* hexagonal K2CO3, -1.5% [0001] uniaxial strain: HSE06@PBE calculated energy gap 5.14 eV
* Mg1 S2 Se2 Zn3 [P3m1], +1% [1-100] uniaxial strain: GGA-PBEsol avg. transverse strain εT -0.303 %
* N5 Ti3 Zr2 [C2/m]: SevenNet-l3i5 (machine-learned potential) isotropic shear modulus μ (Hill approximation) 133.3 GPa, VRH-averaged elastic modulus E 338.2 GPa
* Bi1 O6 Pb2 Sc1 [Fm-3m]: MACE-MPA-0 (machine-learned potential) cell volume per atom 14.7 Å³/atom
* Co1 Cu5 Sn6 [R-3], -3% isotropic strain within the (0001) plane: SevenNet-l3i5 (machine-learned potential) cell volume per atom 18.3 Å³/atom
* GaAl6P7 [Cm]: MACE-MPA-0+D3(BJ) (machine-learned potential) lowest optical phonon frequency at Γ (imaginary shown as negative) 85.98 cm-1
* Cl6 Cr1 V1, ultrathin sheet, biaxial strain ε∥ = +3%: GGA-PBE magnetic moment 0.62 μ_B/atom
* CsNiCl3-type CsCdBr3, +1% [0001] uniaxial strain: GGA-PBEsol a 7.606 Å, c-axis length 6.772 Å, mass per unit volume 4.747 g cm⁻³, avg. NN distance rNN 2.978 Å, shortest center-to-vertex distance in the Cd coordination polyhedron 2.772 Å, longest center-to-vertex distance in the Cd coordination polyhedron 2.772 Å [expt.: unstrained CsCdBr3 (P63/mmc): a = 7.681, c = 6.726 Å; unstrained CsCdBr3 (hexagonal, P63/mmc): density 4.77 g/cm³]
* Ga2 P1 Sb1 [R3m], -3% isotropic strain within the (0001) plane: LDA cell volume per atom 22.6 Å³/atom
* Hg2 Nb2 O7 [Fd-3m]: MACE-MPA-0 (machine-learned potential) cell volume per atom 13.8 Å³/atom
* Cd1 Mg1 Se2 [P3m1]: rSCAN calculated direct band gap 1.905 eV
* Cu1 Fe1 [P4/mmm]: r²SCAN (remark: doubtful: it includes the strain energy of another functional's geometry) ΔHf 0.07 eV atom⁻¹ [expt.: Cu1 Fe1 (alloy, Fm-3m): formation enthalpy 25.99 kJ/mol (DSC heat of decomposition into Fe and Cu)]
* Co2 Ge1 [Pnma], +1% isotropic strain within the (010) plane: GGA-PBEsol longest center-to-vertex distance in the Co coordination polyhedron 2.773 Å, out-of-plane strain ε⊥ for the (010) orientation -0.920 %
* Cd4S3Se [P3m1]: r²SCAN+D3(BJ)-ATM ΔHf -0.82 eV atom⁻¹
* TiNi2Au [Fm-3m]: GGA-PBEsol ΔHf -0.34 eV atom⁻¹
* Ga2 N1 P1 [P3m1], -4.5% isotropic strain within the (0001) plane: GGA-PBE out-of-plane strain ε⊥ for the (0001) orientation 2.207 %